Simulation summary

Formula & Space group & Case & expt. & Theory & Remark & Result \\
\hline
CsScS$_{2}$ & R$\bar{3}$m & - & - & GGA-PBEsol & - & frequency of the lowest Γ-point optical mode (negative values denote imaginary frequencies) 72.50 cm^-1; mean electronic dielectric constant ε$_{∞}$ 6.163; average lattice thermal conductivity at 300 K 3.887 W m⁻¹ K⁻¹; basal-plane (⊥ c) lattice thermal conductivity at T = 300 K 4.275 W m⁻¹ K⁻¹; c-axis component of the lattice thermal conductivity tensor at 300 K 3.112 W m⁻¹ K⁻¹; directionally averaged lattice thermal conductivity at 300 K without isotope scattering 3.895 W m⁻¹ K⁻¹ \\
ScAl$_{3}$N$_{4}$ & Amm2 & P = 4 GPa & - & GGA-PBEsol & - & calculated band gap 2.80 eV \\
YO$_{2}$ & C2/m & - & - & PBEsol0+SOC & - & calculated band gap 6.40 eV \\
NbZr$_{2}$ & P6/mmm & - & - & r²SCAN & - & frequency of the lowest Γ-point optical mode (negative values denote imaginary frequencies) 46.97 cm^-1 \\
CaNi$_{3}$ & R$\bar{3}$m & - & - & PBEsol+U & - & calculated band gap 0.00 eV \\
AuI & Cmme & - & AuI (P42/ncm): volume 32.48 Å³/atom (diffraction) & optB88-vdW & - & atomic volume 33.3 Å³/atom \\
TiAg2 & P6/mmm & - & - & r²SCAN & - & atomic volume 16.9 Å³/atom \\
Ba$_{3}$BrCl$_{5}$ & Amm2 & - & - & LDA & doubtful: it includes the strain energy of another functional's geometry & formation enthalpy -2.72 eV/atom \\
Sr$_{2}$YScPt$_{4}$Zn$_{2}$ & C222 & - & - & HSE & - & electronic density of states near the Fermi level (within about 0.4 eV) 0.435 states/eV per atom; Hill shear modulus 27.09 GPa; VRH-averaged elastic modulus E 73.24 GPa; maximum zone-centre vibrational frequency of the computational cell 233.4 cm^-1; formation energy referenced to the I$\bar{4}$m2 phases of SrScPt$_{2}$Zn and SrYPt$_{2}$Zn 2.741 meV per atom; Voigt-Reuss-Hill Poisson ratio ν$_{VRH}$ 0.352 \\
Sr2AuZn & R3m & - & - & LDA & - & frequency of the lowest Γ-point optical mode (negative values denote imaginary frequencies) 77.13 cm^-1 \\
SnGe8Si3 & Pmm2 & - & - & HSEsol & - & electron effective mass 0.27 m_e \\
LiBiS$_{2}$ & R$\bar{3}$m & -0.75% (0001) biaxial strain & - & SevenNet-0 (machine-learned potential) & - & elastic strain energy 0.667 meV per atom; mean in-plane stress σ$_{∥}$ (positive = tensile) -0.660 GPa \\
Rh$_{3}$CuGa$_{2}$ & P$\bar{3}$m1 & - & - & GGA-PBEsol & - & electronic density of states near the Fermi level (within about 0.2 eV) 0.509 states/eV per atom; Hill shear modulus 86.96 GPa; VRH-averaged elastic modulus E 230.3 GPa; C11 354.3 GPa; C12 167.0 GPa; C13 138.6 GPa \\
TaPd$_{2}$Al & P4/mmm & +1% (001) biaxial strain & - & HISS+SOC & without LO-TO splitting & highest phonon wavenumber at q = 0 (without LO–TO splitting) 288 cm^-1 \\
CaInFeF$_{6}$ & P3m1 & - & - & r²SCAN & - & atomic volume 14.0 Å³/atom \\
BaPbWO$_{6}$ & P312 & P = 4 GPa & - & r²SCAN & - & cell parameter a 5.507 Å; lattice parameter c 5.359 Å; mass density 7.365 g/cm3; mean NN distance 2.031 Å; shortest O–X distance (X in the first shell) 1.922 Å; longest O–X distance (X = first-shell neighbor) 2.151 Å \\